[HSE06] orthorhombic ordered ZnSe0.75Te0.25 (Amm2), Bi replacing Te, 1/4 substitution (remark: doubtful): calculated widest band gap in the vicinity of the Fermi level = 0.454 eV
[DD-PBE0] Tl3BO3 (P63/m): calculated widest band gap in the vicinity of the Fermi level = 2.288 eV, calculated occupied-unoccupied gap = 2.288 eV
[HSE06+D3(BJ)] tetradymite-type Bi2Te2Se (R-3m), Si substituting for Bi, 1 in 14 (remark: doubtful): calculated widest band gap in the vicinity of the Fermi level = 0.710 eV; vs experiment: Bi2Te2Se (R-3m): band gap = 0.3 eV (n-type)
[r²SCAN+rVV10] tetragonal Sr2MnTe2F2 (P-4m2), Bi replacing Mn, 1/4 substitution: calculated widest band gap in the vicinity of the Fermi level = 1.056 eV, calculated occupied-unoccupied gap = 0.000 eV
[HSE06] rhombohedral HgGeF6 (R-3): calculated widest band gap in the vicinity of the Fermi level = 4.912 eV, calculated occupied-unoccupied gap = 4.912 eV
[HISS] Ga2Ge2O7 (C2/m), Al substituting for Ge, 1 in 6 (remark: doubtful: the cell isn't fully relaxed): calculated widest band gap in the vicinity of the Fermi level = 3.490 eV, calculated occupied-unoccupied gap = 3.490 eV, total spin moment ms of the cell = 1 Bohr magnetons, highest spin magnetic moment among all atomic sites = 0.788 Bohr magnetons
[DD-r²SCANH] monoclinic LaNbO4, Lu replacing Nb, 1/4 substitution: calculated widest band gap in the vicinity of the Fermi level = 3.017 eV, calculated occupied-unoccupied gap = 2.874 eV, total spin moment ms of the cell = 2 Bohr magnetons, highest spin magnetic moment among all atomic sites = 0.847 Bohr magnetons; vs experiment: undoped LaNbO4 (monoclinic fergusonite, C2/c): band gap = 4.35 eV (powder, UV-vis diffuse reflectance)
[HSE12s] tetragonal CdAs2 (I4_122), Mg replacing Cd, 1/8 substitution: calculated widest band gap in the vicinity of the Fermi level = 1.056 eV, calculated occupied-unoccupied gap = 1.056 eV; vs experiment: undoped CdAs2 (I4122): band gap = 1.0 eV (298 K)
[HISS] monoclinic AgNb3O8 (Cm), S replacing O (site 7 of 8), with 6.25% sulfur: calculated widest band gap in the vicinity of the Fermi level = 3.713 eV, calculated occupied-unoccupied gap = 3.713 eV
[DD-r²SCANH] monoclinic Ga2Se3 (C2/m), neutral Se self-interstitial, 30-site supercell: calculated widest band gap in the vicinity of the Fermi level = 1.280 eV, calculated occupied-unoccupied gap = 1.280 eV; vs experiment: undoped Ga2Se3 (phase not stated): band gap = 1.9 eV
[LDA] rhombohedral RbBiF6 (R-3) (remark: doubtful): calculated widest band gap in the vicinity of the Fermi level = 4.689 eV
[AM05] orthorhombic Na2PdS2 (Cmc2_1): calculated widest band gap in the vicinity of the Fermi level = 0.915 eV, calculated occupied-unoccupied gap = 0.915 eV